DD-RSH-CAM run on ordered ZnSe0.5Te0.5 [P3m1] finished: computed energy band gap = 1.7 eV [experiment: ZnSe0.5Te0.5 (alloy, F-43m): band gap 2.12 eV]
SOGGA run on Ni6Pt2PdMn3 [C2/m] finished: computed energy band gap = 0.0 eV
GW (G0W0@HSE06) run on AlGa2In2P5 [R3m] finished: computed energy band gap = 2.1 eV
optB88-vdW run on CdZnSeTe [I212121], at 8 GPa finished: computed energy band gap = 0.9 eV
SOGGA run on Hg3BeTe2S2 [Cmm2] (remark: doubtful: the gap is so narrow that the bands may be crossed or inverted) finished: computed energy band gap = 0.1 eV
r2SCAN run on stannic sulfide [Pbca], same cell size and shape as ZrS2 finished: computed energy band gap = 0.3 eV [experiment: unstrained SnS2 (P-3m1): band gap 2.28 eV (single crystal, XPS and inverse photoemission)]
LC-ωPBE run on InLu3C2F4 [Cm] finished: computed energy band gap = 7.1 eV
HSE06 run on Zn2MgS3 [P3m1], -0.5% equibiaxial strain in (0001) finished: computed energy band gap = 3.4 eV
r2SCANh run on ordered In0.4Ga0.6Sb [I-4m2] finished: computed energy band gap = 0.6 eV [experiment: In0.4Ga0.6Sb (alloy, F-43m): band gap 0.4 eV (polycrystal, 300 K, electrical and optical)]
CAM-B3LYP run on BiLa3Sc4O12 [P1], +1% equibiaxial strain in (001) finished: computed energy band gap = 7.7 eV
HSE06 run on AlZnScO4 [R3m], +1.2% uniaxial strain parallel to [0001] finished: computed energy band gap = 5.0 eV
PBEsol run on zincite (zinc monoxide), -1.5% equibiaxial strain in (10-10) finished: computed energy band gap = 0.7 eV [experiment: unstrained ZnO (P63mc): band gap 3.3 eV (298 K)]